Q: What does DFT-PBEsol give for C₃H₉Br₂IO (space group C2/c, #15)?
A: The shear modulus (Hill average) is 2.85 GPa, the Young's modulus (Hill average) is 7.44 GPa, the Poisson's ratio (Hill average) is 0.303, the longitudinal speed of sound in a polycrystal is 2.000 km/s, the transverse speed of sound in a polycrystal is 1.062 km/s and the elastic Debye temperature is 145.7 K.

Task: estimate the PET-OMat-S (machine-learned potential) result for Ge1 Ru5 (space group Cmmm, #65).
Answer: shear modulus (Hill average) 83.03 GPa, Young's modulus (Hill average) 223.6 GPa, Poisson's ratio (Hill average) 0.347, longitudinal speed of sound in a polycrystal 5.576 km/s, transverse speed of sound in a polycrystal 2.702 km/s and elastic Debye temperature 374.5 K

Q: What does MACE-MPA-0 (machine-learned potential) give for Ba2CoOsO6 (space group Fm-3m) (remark: not the ground state)?
A: The shear modulus (Hill average) is 44.11 GPa, the Young's modulus (Hill average) is 116.1 GPa, the Poisson's ratio (Hill average) is 0.316, the longitudinal speed of sound in a polycrystal is 4.699 km/s, the transverse speed of sound in a polycrystal is 2.437 km/s and the elastic Debye temperature is 338.1 K.

Task: estimate the DFT-PBEsol result for Cu1 La3 S7 Sn1 (space group P6₃, #173).
Answer: shear modulus (Hill average) 31.79 GPa, Young's modulus (Hill average) 81.56 GPa, elastic constant C11 111.0 GPa, elastic constant C12 36.37 GPa and elastic constant C13 46.87 GPa

Q: What does MACE-MPA-0 (machine-learned potential) give for S3 Si1 Sr1 (space group Pm-3m, #221)?
A: The shear modulus (Hill average) is 34.83 GPa, the Young's modulus (Hill average) is 89.35 GPa, the elastic constant C11 is 121.9 GPa, the elastic constant C12 is 41.87 GPa, the elastic constant C44 is 31.73 GPa and the Poisson's ratio (Hill average) is 0.283.

Q: What does DFT-r2SCAN give for Ba2 Cd1 O6 U1 (space group Fm-3m, #225)?
A: The shear modulus (Hill average) is 49.30 GPa, the Young's modulus (Hill average) is 129.4 GPa, the Poisson's ratio (Hill average) is 0.312, the longitudinal speed of sound in a polycrystal is 4.939 km/s and the transverse speed of sound in a polycrystal is 2.582 km/s.

Task: estimate the SevenNet-l3i5 (machine-learned potential) result for Mg1 Nb2 Pt9 (space group P4/mmm, #123).
Answer: shear modulus (Hill average) 57.57 GPa, Young's modulus (Hill average) 158.1 GPa, elastic constant C11 273.2 GPa, elastic constant C12 180.6 GPa, elastic constant C13 174.0 GPa and elastic constant C33 270.7 GPa

Q: What does SevenNet-l3i5 (machine-learned potential) give for Co4 Cu4 Ru1 (space group I4/mmm, #139)?
A: The shear modulus (Hill average) is 70.54 GPa, the Young's modulus (Hill average) is 191.8 GPa, the elastic constant C11 is 328.8 GPa, the elastic constant C12 is 131.8 GPa, the elastic constant C13 is 209.4 GPa and the elastic constant C33 is 304.6 GPa.

Task: estimate the SevenNet-0 (machine-learned potential) result for Mn2SiGe (space group P21).
Answer: shear modulus (Hill average) 52.26 GPa, Young's modulus (Hill average) 137.9 GPa, Poisson's ratio (Hill average) 0.319, longitudinal speed of sound in a polycrystal 5.278 km/s, transverse speed of sound in a polycrystal 2.722 km/s and elastic Debye temperature 392.1 K

Task: estimate the MACE-MPA-0 (machine-learned potential) result for SRO (space group P2₁/m, #11).
Answer: shear modulus (Hill average) 48.70 GPa, Young's modulus (Hill average) 128.5 GPa, Poisson's ratio (Hill average) 0.319, longitudinal speed of sound in a polycrystal 5.626 km/s, transverse speed of sound in a polycrystal 2.898 km/s and elastic Debye temperature 405.2 K
As measured, SrRuO3 (Pnma) has a shear modulus of 60.1 GPa (sound velocities), a Young's modulus of 161 GPa (sound velocities), a Poisson's ratio of 0.343 (polycrystal, 97% dense, ultrasonic pulse-echo), a longitudinal speed of sound of 6.312 km/s (polycrystal, 295 K, experimental column of Table IV) and a transverse speed of sound of 3.083 km/s (polycrystal, 295 K, experimental column of Table IV). As measured, SrRuO3 (orthorhombic distorted perovskite, Pnma) has a Debye temperature of 368 K (ceramic, calorimetric, thermal relaxation calorimetry).

Task: estimate the DFT-r2SCAN result for wurtzite Si₀.₅Ge₀.₅ (space group P6₃mc, #186).
Answer: shear modulus (Hill average) 63.87 GPa, Young's modulus (Hill average) 152.8 GPa, elastic constant C11 178.9 GPa, elastic constant C12 42.80 GPa and elastic constant C13 25.97 GPa

Q: What does EAM (force field) give for Co3 Mg2 Ti2 (space group R3m, #160) (remark: doubtful: it relaxed to a cell whose proportions differ from the given one's by over 8%)?
A: The shear modulus (Hill average) is 35.91 GPa, the Young's modulus (Hill average) is 96.78 GPa, the elastic constant C11 is 175.3 GPa, the elastic constant C12 is 83.51 GPa, the elastic constant C13 is 63.68 GPa and the elastic constant C33 is 179.5 GPa.

Q: What does PET-OMat-S+D3(BJ) (machine-learned potential) give for Sr3CaS4 (space group P4/mmm)?
A: The shear modulus (Hill average) is 35.89 GPa, the Young's modulus (Hill average) is 87.77 GPa, the elastic constant C11 is 97.68 GPa, the elastic constant C12 is 43.90 GPa, the elastic constant C13 is 16.49 GPa and the elastic constant C33 is 125.7 GPa.

Task: estimate the MACE-MPA-0 (machine-learned potential) result for ordered Sr₂Zn₀.₅Cd₀.₅Sn₂OS₆ (space group P-4, #81) (in the unit cell of Sr₄ZnCdGe₄O₂S₁₂).
Answer: shear modulus (Hill average) 22.56 GPa, Young's modulus (Hill average) 59.06 GPa, elastic constant C11 81.29 GPa, elastic constant C12 39.38 GPa, elastic constant C13 32.20 GPa and elastic constant C33 93.73 GPa

Task: estimate the MACE-MPA-0 (machine-learned potential) result for Cd1 O4 Si1 Zn1 (space group P2/m, #10).
Answer: shear modulus (Hill average) 62.85 GPa, Young's modulus (Hill average) 168.7 GPa, Poisson's ratio (Hill average) 0.342, longitudinal speed of sound in a polycrystal 6.513 km/s, transverse speed of sound in a polycrystal 3.191 km/s and elastic Debye temperature 489.2 K

Task: estimate the N12 result for H6 Mg1 Pb1 Sr1 (space group P3m1, #156) (in the unit cell of BaSrMgH₆).
Answer: shear modulus (Hill average) 22.79 GPa, Young's modulus (Hill average) 50.70 GPa, elastic constant C11 57.67 GPa, elastic constant C12 5.25 GPa and elastic constant C13 6.35 GPa

Task: estimate the SevenNet-0 (machine-learned potential) result for Ac2SeH4 (space group R-3m).
Answer: shear modulus (Hill average) 22.69 GPa, Young's modulus (Hill average) 61.95 GPa, elastic constant C11 122.2 GPa, elastic constant C12 61.41 GPa, elastic constant C13 47.13 GPa and elastic constant C33 133.9 GPa

Task: estimate the MACE-MPA-0 (machine-learned potential) result for In1 Ir7 (space group Fm-3m, #225).
Answer: shear modulus (Hill average) 162.6 GPa, Young's modulus (Hill average) 419.8 GPa, elastic constant C11 496.3 GPa, elastic constant C12 253.3 GPa, elastic constant C44 197.7 GPa and Poisson's ratio (Hill average) 0.291

Task: estimate the SevenNet-l3i5 (machine-learned potential) result for Ca2 Cd1 O3 (space group C2/m, #12).
Answer: shear modulus (Hill average) 53.30 GPa, Young's modulus (Hill average) 137.1 GPa, highest zone-centre vibration of the computed cell 435.5 cm⁻¹, energy relative to the Immm order -0.729 meV/atom, Poisson's ratio (Hill average) 0.286 and longitudinal speed of sound in a polycrystal 6.112 km/s

Task: estimate the rVV10 result for C₆H₅IN₂ (space group P-1, #2).
Answer: shear modulus (Hill average) 3.94 GPa, Young's modulus (Hill average) 10.31 GPa and Poisson's ratio (Hill average) 0.307

Task: estimate the PET-OMAD-S (machine-learned potential) result for cobalt monosilicide (space group P2₁3, #198) (in the unit cell of VSi).
Answer: shear modulus (Hill average) 48.13 GPa, Young's modulus (Hill average) 104.5 GPa, elastic constant C11 78.18 GPa, elastic constant C12 23.85 GPa, elastic constant C44 70.57 GPa and Poisson's ratio (Hill average) 0.085
In experiments on unstrained CoSi (P213), the C11 is 354.3 GPa (single crystal, 6.5 K, sound velocities), the C12 is 133.2 GPa (single crystal, 6.5 K, sound velocities) and the C44 is 115.9 GPa (single crystal, 300 K).

Task: estimate the MACE-MPA-0 (machine-learned potential) result for Co1 Ir4 Mo3 (space group Cmm2, #35).
Answer: shear modulus (Hill average) 134.5 GPa, Young's modulus (Hill average) 347.0 GPa, Poisson's ratio (Hill average) 0.290, longitudinal speed of sound in a polycrystal 5.332 km/s, transverse speed of sound in a polycrystal 2.901 km/s and elastic Debye temperature 395.2 K

Q: What does PET-OMat-S (machine-learned potential) give for Au5 Co2 Si1 (space group Pbam, #55)?
A: The shear modulus (Hill average) is 30.51 GPa, the Young's modulus (Hill average) is 84.98 GPa, the Poisson's ratio (Hill average) is 0.393, the longitudinal speed of sound in a polycrystal is 3.442 km/s, the transverse speed of sound in a polycrystal is 1.448 km/s and the elastic Debye temperature is 192.9 K.

Q: What does MACE-MPA-0 (machine-learned potential) give for B1 Pt6 Zr2 (space group Fm-3m, #225) (in the unit cell of V₂Pt₆B)?
A: The shear modulus (Hill average) is 20.68 GPa, the Young's modulus (Hill average) is 60.59 GPa, the elastic constant C11 is 382.0 GPa, the elastic constant C12 is 237.4 GPa, the elastic constant C44 is 5.70 GPa and the Poisson's ratio (Hill average) is 0.465.